How well do first-principles methods describe Ag2AsS2 (Pc)?

Volume. Calculations give 20.91 Å³/atom with r2SCAN+rVV10 and 21.48 Å³/atom with r²SCAN. Experiment gives 21.05 Å³/atom (diffraction).

Density. Calculations give 5.64 g/cm³ with r2SCAN+rVV10 and 5.48 g/cm³ with r²SCAN. Measurements give 5.61 g/cm³ (dervillite).